compound & space group & system & method & remark & result & expt. \\
\hline
TiNbGeC & P$\bar{6}$m2 & - & DFT-PBEsol & - & bulk modulus 188 GPa & - \\
intermetallic Ta$_2$NbRu & P4/mmm & - & HSEsol+SOC & - & lowest optical phonon at the zone centre (negative if imaginary) 126.7 cm⁻¹ & - \\
β′-TiCu$_4$ & - & - & mBEEF & doubtful: it includes the strain energy of another functional's geometry & formation energy -0.11 eV/atom & TiCu4 (Pnma): formation enthalpy -27.65 kJ/mol, or -0.05731 eV/atom (calorimetry) \\
LuMgNO & P4/mmm & - & vdW-DF2 & doubtful: it includes the strain energy of another functional's geometry & formation energy -2.42 eV/atom & - \\
PbZnSSe & P6$_3$mc & - & DFT-PBEsol & doubtful & hole mass (harmonic mean over directions) 0.549 m_e & - \\
iron platinum fluoride FePtF$_6$ & R$\bar{3}$ & same cell size and shape as CuPtF$_6$ & DFT-PBEsol & - & net magnetic moment 0.50 μB/atom & - \\
In$_6$AlP$_6$Sb & R3m & - & MACE-MPA-0 (machine-learned potential) & - & formation energy -0.23 eV/atom & - \\
NdHI2 & P63/mmc & - & r2SCAN+D3(BJ) & - & net magnetic moment 0.75 μB/atom & - \\